Computed values

[PBE] Ga3AlO6 (gallium aluminum oxide) in Cm, No. 8, uniaxially strained by +1.6% along [010], zero transverse strain: calculated smallest direct gap = 2.340 eV [observed: Al0.5Ga1.5O3 (alloy, monoclinic beta, C2/m): band gap 5.15 eV (film, XPS energy loss onset)]
[HSE03] Cu1 F4 Sb1 in R-3m, No. 166: calculated smallest direct gap = 2.496 eV
[PBEsol] Hf3TiO8 (hafnium titanium oxide) in Pmm2, No. 25: calculated smallest direct gap = 2.853 eV
[PBE] baddeleyite-type TiO2 in P2_1/c, No. 14: calculated smallest direct gap = 2.247 eV [observed: TiO2 (anatase, I41/amd): smallest direct gap 3.5 eV]
[HSE06@PBE] MgZnS2 (magnesium zinc sulfide) in Cm, No. 8, biaxially strained by +2.4% in the (001) plane: calculated smallest direct gap = 3.639 eV
[LDA] Hf3ZrS8 in P2/m: calculated smallest direct gap = 0.793 eV
[LDA] Y3AlO6 (yttrium aluminum oxide) in R3, No. 146, biaxially strained by -1.6% in the (0001) plane: calculated smallest direct gap = 4.866 eV
[HSE06] WSeTe, sheet: calculated smallest direct gap = 1.901 eV
[PBE0] In2PAs in Pm: calculated smallest direct gap = 1.475 eV
[WC] Pb1 Se1 Te1 Zn1 in P3m1, No. 156: calculated smallest direct gap = 1.161 eV
[HSE06@PBE] KZnSb (potassium zinc antimonide) in P6_3mc, No. 186: calculated smallest direct gap = 1.019 eV
[HSE06@PBE] C1 O6 Si2 in C222, No. 21, under 7.5 GPa: calculated smallest direct gap = 8.123 eV
[HSE06@PBE] 19H-SiC in P3m1, +3% biaxial strain in the (0001) plane: calculated smallest direct gap = 4.053 eV [observed: unstrained SiC (cubic, F-43m): smallest direct gap 6.0 eV (300 K)]
[PBEsol0] As2 Pb1 S4 in Pnma, No. 62, biaxially strained by +1.5% in the (010) plane: calculated smallest direct gap = 2.264 eV
[r2SCAN] MgZn3O4 (magnesium zinc oxide) in P3m1, No. 156: calculated smallest direct gap = 1.681 eV [observed: MgZn3O4 (alloy, P63mc): band gap 3.83 eV (film, optical absorption)]
[HSE06@PBE] I1 La1 O1 in P4/nmm, No. 129 (remark: doubtful): calculated smallest direct gap = 5.143 eV [observed: optical gap 4.82 eV (powder, diffuse reflectance edge)]
[PW91] Al1 As1 O3 in R3m, No. 160, under 4.5 GPa: calculated smallest direct gap = 4.411 eV
[PBE] Cd3MgSe3Te in P3m1: calculated smallest direct gap = 0.720 eV
[PBE0@PBE] InTaO4 (indium tantalum oxide) in Cmmm, No. 65, biaxially strained by -1% in the (100) plane: calculated smallest direct gap = 5.009 eV
[HSE06@PBE] anhydrite (CaSO4) in Cmcm: calculated smallest direct gap = 8.633 eV
[GW (G₀W₀@PBE)] SrCaF4 (strontium calcium fluoride) in R-3m, No. 166, biaxially strained by +3% in the (0001) plane: calculated smallest direct gap = 10.27 eV
[HSE06@PBE] GaAlO3 (gallium aluminum oxide) in Cm, No. 8: calculated smallest direct gap = 5.115 eV [observed: GaAlO3 (alloy, R-3c): band gap 6.45 eV (film, XPS energy-loss onset)]
[PBE] rhombohedral AlLaO3 in R-3c, No. 167: calculated smallest direct gap = 4.022 eV [observed: band gap 5.6 eV (single crystal, optical measurement)]
[PBE] C2 Si1 Ti1 in P3m1, No. 156, constrained to the HfSiC2 lattice: calculated smallest direct gap = 1.056 eV